cubic MnNi2Zn (space group Fm-3m) was studied in DFT-r2SCAN, where its lattice constant a equals 5.751 Å, its density equals 8.300 g/cm³, its mean distance to the nearest neighbour equals 2.490 Å and its shortest distance between two atoms equals 2.490 Å.
Within DFT-HSE06, orthorhombic Si2CN4 (space group Aea2) is found to have a lattice constant a of 7.362 Å, a lattice constant b of 5.485 Å and a lattice constant c of 4.858 Å. In the lab, it shows a = 5.44, b = 13.58, c = 4.81 Å (powder, diffraction, on the paper's own axes).
hexagonal Sc3Rh2In4 (space group P-6) was studied in DFT-r2SCAN, where its lattice constant a equals 7.779 Å and its lattice constant c equals 3.436 Å.
Within DFT-HSE06, an antimony-for-bismuth substitution (Sb_Bi) in rhombohedral LiSc2BiO6 (space group R3) (dopant: Sb, 14.3%) is found to have a lattice constant a of 5.348 Å, a lattice constant c of 14.53 Å, a mean distance from the doped site to its 6 nearest neighbours of 1.994 Å and a change in volume per atom of -0.696 %.
Within DFT-PBEsol, a potassium-for-yttrium substitution (K_Y) (site 2 of 4) in rhombohedral Ba3Y4O9 (space group R3) (1 in every 8 substituted) is found to have a lattice constant a of 6.101 Å, a lattice constant c of 25.48 Å, a mean distance from the doped site to its 6 nearest neighbours of 2.703 Å and a change in volume per atom of 2.842 %.
Sc5ZrAg4 (space group P4/mmm) was studied in DFT-r2SCAN, where its lattice constant a equals 3.354 Å, its lattice constant c equals 18.40 Å, its density equals 5.998 g/cm³, its mean distance to the nearest neighbour equals 2.978 Å and its mean distance from Zr to its 12 nearest neighbours equals 3.253 Å.
Within DFT-PBEsol, a substitutional platinum impurity (Pt_Ir) in face-centered cubic Ir (1 in every 27 substituted) is found to have a lattice constant a of 3.836 Å, a mean distance from the doped site to its 12 nearest neighbours of 2.733 Å and a change in volume per atom of 0.254 %.
monoclinic Sn3PtS5Te3 (space group Cm) was studied in rVV10, where its lattice constant a equals 24.88 Å, its lattice constant b equals 3.868 Å and its lattice constant c equals 6.699 Å.
Within DFT-r2SCAN, monoclinic GeSi4C2 (space group Cm) is found to have a lattice constant a of 5.857 Å, a lattice constant b of 3.382 Å and a lattice constant c of 20.41 Å.
monoclinic Ta9Re2Si16 (space group C2) (middle pair) was studied in DFT-r2SCAN, where its lattice constant a equals 14.18 Å, its lattice constant b equals 8.274 Å, its lattice constant c equals 8.250 Å and its shortest distance between the two Re atoms equals 2.869 Å.
hexagonal RbK2Bi (space group P-6m2) was studied in DFT-r2SCAN, where its lattice constant a equals 6.231 Å and its lattice constant c equals 11.25 Å.
An iodine-for-sulfur substitution (I_S) (site 2 of 2) in monoclinic SiS2 (space group P2_1/c) (1 in every 24 substituted) was studied in r2SCAN+D3(BJ), where its lattice constant a equals 6.327 Å, its lattice constant b equals 7.794 Å, its lattice constant c equals 5.932 Å, its mean distance from the doped site to its 2 nearest neighbours equals 2.694 Å and its change in volume per atom equals 4.842 %.
Within DFT-PBEsol, a titanium-for-aluminum substitution (Ti_Al) (site 1 of 5) in triclinic Ga3Al5As4Sb4 (space group P1) (1 in every 10 substituted) is found to have a lattice constant a of 4.181 Å, a lattice constant b of 9.379 Å, a lattice constant c of 11.08 Å, a mean distance from the doped site to its 4 nearest neighbours of 2.603 Å and a change in volume per atom of 0.153 %.
Within DFT-PBEsol, a zinc-for-indium substitution (Zn_In) in monoclinic Mg3HfIn4 (space group C2/m) (1 in every 16 substituted) is found to have a lattice constant a of 6.317 Å, a lattice constant b of 6.307 Å, a lattice constant c of 9.149 Å, a mean distance from the doped site to its 12 nearest neighbours of 3.069 Å and a change in volume per atom of -1.126 %.
Within DFT-HSE06, a gallium-for-bismuth substitution (Ga_Bi) in orthorhombic BiTaO4 (space group Pnc2) (1 in every 4 substituted) is found to have a lattice constant a of 5.539 Å, a lattice constant b of 5.046 Å, a lattice constant c of 5.723 Å, a mean distance from the doped site to its 6 nearest neighbours of 2.179 Å and a change in volume per atom of -3.335 %.
Within HSE06+D3, monoclinic MgSn3O4 (space group C2/m) is found to have a lattice constant a of 9.612 Å, a lattice constant b of 10.73 Å, a lattice constant c of 7.165 Å, a density of 5.324 g/cm³, a mean distance to the nearest neighbour of 2.090 Å and a β of the conventional cell of 131.4 °.